First-principles data

With SevenNet-0+D3(BJ) (machine-learned potential), we obtain for W2S3Se [Pmc21] an average volume per atom of 18.1 A^3/atom.
Calculations on CdZnC2O6 [R-3] with PBE yield an average volume per atom of 10.9 A^3/atom.
Calculations on Hf3SnO8 [Immm] with r²SCAN yield an average volume per atom of 12.5 A^3/atom.
Calculations on NiCoGeSi [P21] with SevenNet-l3i5 (machine-learned potential) yield an average volume per atom of 12.0 A^3/atom.
Calculations on AlAg [R-3m] with EAM (force field) yield an average volume per atom of 16.7 A^3/atom. Experiment gives it a volume of 17.18 Å³/atom (diffraction).
With PBEsol, we obtain for Ag3AsO4 [P-43n] an average volume per atom of 14.1 A^3/atom. Experiment gives it a volume of 14.31 Å³/atom (diffraction).
With PBEsol, we obtain for gamma-Co2SiO4 an average volume per atom of 9.3 A^3/atom. Experimentally, Co2SiO4 (Pnma) has a volume of 10.56 Å³/atom (diffraction).
With PBE+D3(BJ), we obtain for As2Se3 [C2/m] an average volume per atom of 22.8 A^3/atom. In experiments on it, the volume is 23.13 Å³/atom (diffraction).